GW (G0W0 from PBE) run on hexagonal diamond Si [P63/mmc], +2.4% uniaxial strain along [1-100] finished: computed band gap = 0.70 eV; vs expt.: unstrained Si (4-layer polytype, P63/mmc): band gap 1.2 eV (optical transmission)